Computed values

[GGA-PBEsol] Co2NiCuAl4 in Amm2: volume = 12 Å³ per atom
[r²SCAN] Hf3Ta2N5 in C2/m, +2.4% biaxial strain in the (001) plane: volume = 12 Å³ per atom
[PET-MAD-S 1.6 (machine-learned potential)] HfZr3Si2Ge2 in Pm: volume = 18 Å³ per atom
[HSE] Ba2ScBiN6 in P4/mmm, +1.6% uniaxial strain along [110]: volume = 16 Å³ per atom
[r²SCAN] Hf4TiPt3 in Cmmm: volume = 18 Å³ per atom
[r²SCAN] Al in R-3m: volume = 16 Å³ per atom [experiment: Al (Fm-3m): volume 16.41 Å³/atom (diffraction)]
[GGA-PBEsol] YGaO3 in Imma: volume = 11 Å³ per atom
[MACE-MPA-0 (machine-learned potential)] AsTe in Fm-3m, -1% uniaxial strain along [001]: volume = 26 Å³ per atom